When rhombohedral NaSbS₂ (space group No. 166) is calculated with MACE-MPA-0 (machine-learned potential), the isotropic shear modulus μ (Hill approximation) is 23.47 GPa, the VRH Young's modulus is 59.03 GPa, the stiffness matrix element C11 is 79.59 GPa, the stiffness matrix element C12 is 25.63 GPa, the stiffness matrix element C13 is 25.51 GPa and the stiffness matrix element C33 is 57.04 GPa.

We ran r2SCAN+rVV10 on CuAu-type InGaAs₂ and found that its isotropic shear modulus μ (Hill approximation) is 36.02 GPa, its VRH Young's modulus is 91.52 GPa, its relative total energy (Amm2 phase taken as zero) is 3.92 meV atom⁻¹, its ν (Hill average) is 0.271 and its empirical-model Hv is 5.439 GPa.

When tetragonal Sr₂TiNbO₆ (strontium titanium niobium oxide) (space group No. 123) is calculated with MACE-MPA-0 (machine-learned potential), the isotropic shear modulus μ (Hill approximation) is 90.18 GPa, the VRH Young's modulus is 230.5 GPa, the stiffness matrix element C11 is 331.1 GPa, the stiffness matrix element C12 is 92.77 GPa, the stiffness matrix element C13 is 97.54 GPa and the stiffness matrix element C33 is 318.8 GPa.

We ran Stillinger-Weber (force field) on tetragonal Zn₂HgTe₃ (zinc mercury telluride) (space group No. 119) and found that its isotropic shear modulus μ (Hill approximation) is 17.70 GPa, its VRH Young's modulus is 47.31 GPa, its stiffness matrix element C11 is 77.22 GPa, its stiffness matrix element C12 is 31.35 GPa, its stiffness matrix element C13 is 37.99 GPa and its stiffness matrix element C33 is 66.26 GPa.

When tetragonal ScGaN₂ (scandium gallium nitride) (space group No. 123) (in the ScAlN₂ lattice) is calculated with DFT (PBEsol), the isotropic shear modulus μ (Hill approximation) is 164.1 GPa, the VRH Young's modulus is 406.2 GPa, the stiffness matrix element C11 is 500.2 GPa, the stiffness matrix element C12 is 122.7 GPa, the stiffness matrix element C13 is 157.6 GPa and the stiffness matrix element C33 is 445.9 GPa.

Experimentally, RbMnF3 (Pm-3m) has a shear modulus of 34.1 GPa (cubic perovskite, 295 K, Hill average of single-crystal elastic constants, ultrasonic pulse), a Poisson's ratio of 0.283 (cubic perovskite, 295 K, Hill average of single-crystal elastic constants, ultrasonic pulse), a longitudinal speed of sound of 5.109 km/s (cubic perovskite, 295 K, Hill average of single-crystal elastic constants, ultrasonic pulse), a transverse speed of sound of 2.811 km/s (cubic perovskite, 295 K, Hill average of single-crystal elastic constants, ultrasonic pulse) and a Debye temperature of 386 K (single crystal, from elastic constants, from single-crystal elastic constants). We ran SevenNet-0 (machine-learned potential) on perovskite RbMnF₃ and found that its isotropic shear modulus μ (Hill approximation) is 26.21 GPa, its VRH Young's modulus is 67.22 GPa, its ν (Hill average) is 0.282, its aggregate compressional wave velocity VP is 4.608 km s⁻¹, its S-wave velocity of the polycrystalline material is 2.537 km s⁻¹ and its elastic-constant Debye temperature TD is 333.4 K.

When cubic PbNbO₃ (lead niobium oxide) (space group No. 221) (in the BaNbO₃ lattice) is calculated with PET-OMAD-S (machine-learned potential), the isotropic shear modulus μ (Hill approximation) is 56.64 GPa, the VRH Young's modulus is 153.2 GPa, the stiffness matrix element C11 is 313.1 GPa, the stiffness matrix element C12 is 101.9 GPa, the stiffness matrix element C44 is 36.34 GPa and the ν (Hill average) is 0.352.

When monoclinic Ni₄GeSi₃ (space group No. 6) is calculated with GFN1-xTB (tight binding) (remark: doubtful: it relaxed to a cell whose proportions differ from the given one's by over 8%), the isotropic shear modulus μ (Hill approximation) is 24.64 GPa and the VRH Young's modulus is 67.74 GPa.

We ran DFT (LDA) on tetragonal Cd₂SeTe (space group No. 115) and found that its isotropic shear modulus μ (Hill approximation) is 15.54 GPa, its VRH Young's modulus is 42.27 GPa, its ν (Hill average) is 0.360, its aggregate compressional wave velocity VP is 3.474 km s⁻¹ and its S-wave velocity of the polycrystalline material is 1.625 km s⁻¹.

We ran PBE+D3(BJ) on Ga3PAs2 (space group P3m1) and found that its isotropic shear modulus μ (Hill approximation) is 44.23 GPa, its VRH Young's modulus is 110.8 GPa, its stiffness matrix element C11 is 141.5 GPa, its stiffness matrix element C12 is 45.48 GPa and its stiffness matrix element C13 is 36.74 GPa.

When TiO2 (P42/mnm) is measured, the shear modulus is 111.5 GPa (polycrystal, 298 K, density 4250 kg/m3, read from graph), the Young's modulus is 285.1 GPa (Hill average of measured elastic constants) and the Poisson's ratio is 0.28 (296 K, purity 99.6%, sample density 4.01 g/cm3). When rutile TiO₂ (space group No. 136) is calculated with Buckingham (force field), the isotropic shear modulus μ (Hill approximation) is 116.5 GPa, the VRH Young's modulus is 300.3 GPa and the ν (Hill average) is 0.289.

We ran MACE-MPA-0 (machine-learned potential) on orthorhombic RuCo₃Si₈ (ruthenium cobalt silicide) (space group No. 65) and found that its isotropic shear modulus μ (Hill approximation) is 35.50 GPa and its VRH Young's modulus is 99.69 GPa.